Simulation summary

ordered Ge₀.₇₅Si₀.₂₅ (Pmm2) was studied in HSE12s, where its calculated min. direct gap equals 0.720 eV. Within r2SCAN meta-GGA, the (100) ordered SrS₀.₈Se₀.₂ surface (C2/m) (18.4 Å slab) is found to have a calculated min. direct gap of 1.263 eV. A sheet of GaAlSeS (P-3m1) (4 layers) was studied in HISS, where its calculated min. direct gap equals 3.505 eV. Within WC, the (010) Al₂GaAsSb₂ surface (Cm) (4.2 Å slab) is found to have a calculated min. direct gap of 1.508 eV. the (010) ScAsTe surface (Pnma) (7.8 Å slab) was studied in HSE06 hybrid DFT, where its calculated min. direct gap equals 0.870 eV. Within HSE06 hybrid DFT, the (11-20) surface of Ba2AuN (R-3m) (10.0 Å film) is found to have a calculated min. direct gap of 1.005 eV. the (100) MgCs₂I₄ surface (I4/mmm) (14.5 Å slab) was studied in r2SCAN meta-GGA, where its calculated min. direct gap equals 3.367 eV. In experiments on bulk ZrLi2O3 (C2/c), the smallest direct gap is 5.5 eV (powder, UV-vis diffuse reflectance). Within HSEsol, the (100) ZrLi₂O₃ surface (Cmmm) (6.3 Å slab) is found to have a calculated min. direct gap of 3.291 eV. TlPbCsBr₆ (P312) was studied in HSE06 hybrid DFT, where its calculated min. direct gap equals 2.600 eV. A freestanding sheet of SnCu₂Br₆ (R3̄) (number of layers: 1) was studied in r2SCAN+D3(BJ), where its calculated min. direct gap equals 0.612 eV. ordered Hg₀.₄Zn₀.₆Te (Cm) was studied in r2SCAN+rVV10+SOC, where its calculated min. direct gap equals 0.416 eV. Within PBEsol+D3(BJ), the (100) Al₂GaAs₃ surface (Cmc2₁) (12.0 Å slab) is found to have a calculated min. direct gap of 1.749 eV. Within HSE06 hybrid DFT, the (110) SnGe₂ surface (Cmcm) (8.2 Å thick hydrogen-passivated film) is found to have a calculated min. direct gap of 1.577 eV. Within HSE06 hybrid DFT, the (112̄0) ordered In₀.₅Ga₀.₅P₀.₂₅Sb₀.₇₅ surface (P3m1) (10.8 Å slab) is found to have a calculated min. direct gap of 1.356 eV. Within DFT (PBEsol), the (010) HgCd₂S₂Te surface (Imm2) (12.9 Å slab) is found to have a calculated min. direct gap of 0.576 eV. the (001) Pb₃SeTe₂ surface (Immm) (13.4 Å slab) was studied in HSE06 hybrid DFT, where its calculated min. direct gap equals 1.031 eV. The (001) surface of Ca2NF (Fd-3m) (9.9 Å film) was studied in PBEsol+D3(BJ), where its calculated min. direct gap equals 1.832 eV. Within HSE06@PBE, the (112̄0) ordered In₀.₅Al₀.₅P₀.₅Sb₀.₅ surface (P3m1) (8.5 Å slab) is found to have a calculated min. direct gap of 1.848 eV. A freestanding sheet of PtHfS₄ (C2/m) (thickness of 2 layers) was studied in HSE06+D3(BJ), where its calculated min. direct gap equals 2.204 eV. Within HSE06 hybrid DFT, the (010) BiCuSrSe₃ surface (P2₁/m) (4.1 Å slab) is found to have a calculated min. direct gap of 2.336 eV. Ga₂BP₃ (P3m1) was studied in GLLB-SC, where its calculated min. direct gap equals 1.489 eV. the (110) BiFr₃ surface (Fm3̄m) (6.6 Å slab) was studied in HSE06 hybrid DFT (remark: doubtful: the gap is so narrow that the bands may be crossed or inverted), where its calculated min. direct gap equals 0.177 eV. Within r2SCAN meta-GGA, ZrLi₂F₆ (P3̄1m) is found to have a calculated min. direct gap of 7.574 eV. Within HISS+SOC, La2WO6 (Pmn21) is found to have a calculated min. direct gap of 5.096 eV. the (100) ordered Cd₀.₂Zn₀.₈S₀.₄Se₀.₆ surface (Imm2) (7.9 Å slab) was studied in DFT (PBEsol), where its calculated min. direct gap equals 1.849 eV. Within r2SCAN+D3(BJ)-ATM, the (010) AlInTe₃ surface (Cc) (6.4 Å slab) is found to have a calculated min. direct gap of 1.477 eV. the (010) PbInBa₂P surface (P2₁/m) (4.7 Å slab) was studied in DFT (PBEsol), where its calculated min. direct gap equals 0.430 eV. AuKCl₄ (P2₁/c) was studied in HSE06 hybrid DFT, where its calculated min. direct gap equals 2.891 eV. WSrBa₂O₆ (C2/m) was studied in HSE06 hybrid DFT, where its calculated min. direct gap equals 4.500 eV. Within HISS, the (110) CsPSSe₂ surface (Immm) (5.7 Å slab) is found to have a calculated min. direct gap of 3.155 eV. Within DFT (PBEsol), TlAsF6 (R-3) is found to have a calculated min. direct gap of 4.363 eV. Within HSE06 hybrid DFT, the (010) HgCd₂SSe₂ surface (Cmc2₁) (7.4 Å slab) is found to have a calculated min. direct gap of 1.963 eV.